Calculated properties

* trigonal FeSe2 in No. 164: r2SCAN+rVV10 atomic volume 19.5 Å3/atom [experiment: FeSe2 (Pnnm): volume = 16.51 Å³/atom (148 K, diffraction)]
* Hf2O3Se in P-1: r2SCAN+rVV10 atomic volume 14.6 Å3/atom
* cubic Ba2NbMoO6 in No. 225: r2SCAN+U atomic volume 13.9 Å3/atom
* Sn5Te4 in P-43m: r2SCAN+rVV10 atomic volume 33.7 Å3/atom
* monoclinic LaAl3O6 in No. 15: r2SCAN+rVV10 atomic volume 11.3 Å3/atom
* monoclinic Mn2SnGe in No. 11: DFT (r2SCAN) atomic volume 18.4 Å3/atom
* triclinic PtSc2S4 in No. 2: r2SCAN+rVV10 atomic volume 20.2 Å3/atom
* monoclinic Bi2IrO5 in No. 14: r2SCAN+rVV10 atomic volume 12.9 Å3/atom
* PmTaBr8 in P-1: r2SCAN+rVV10 atomic volume 33.4 Å3/atom
* rhombohedral Mg3Pd3In3Sb8 in No. 160, no spin: r2SCAN+rVV10 atomic volume 26.6 Å3/atom
* trigonal Ti8N9 in No. 164, no spin: DFT (r2SCAN) atomic volume 10.2 Å3/atom
* trigonal Mg5TiO6 in No. 164: DFT (r2SCAN) atomic volume 9.4 Å3/atom
* NbCo2CdP3 in P3m1: r2SCAN+rVV10 atomic volume 14.4 Å3/atom
* cubic LiNb3V8In4 in No. 221: DFT (r2SCAN) atomic volume 17.0 Å3/atom
* monoclinic Pd2InF7 in No. 15: DFT (r2SCAN) atomic volume 15.2 Å3/atom
* orthorhombic NaSr2AsI2 in No. 59: DFT (r2SCAN) atomic volume 35.4 Å3/atom
* monoclinic NbWS5 in No. 6: r2SCAN+rVV10 atomic volume 20.0 Å3/atom
* orthorhombic HfInGa2 in No. 25, no spin: DFT (r2SCAN) atomic volume 19.7 Å3/atom
* ScSbN in P3m1: r2SCAN+rVV10 atomic volume 17.0 Å3/atom
* rhombohedral CoAu2Mo2Te5 in No. 166: r2SCAN+rVV10 atomic volume 23.6 Å3/atom
* triclinic Bi2SnO4 in No. 1: r2SCAN+rVV10 atomic volume 17.4 Å3/atom
* CoGaSe3 in C2/c: r2SCAN+rVV10 atomic volume 26.2 Å3/atom
* RbHg2Cd2As3 in Pmmm: r2SCAN+rVV10 atomic volume 26.4 Å3/atom
* orthorhombic Ni3SiO5 in No. 62: r2SCAN+U atomic volume 10.4 Å3/atom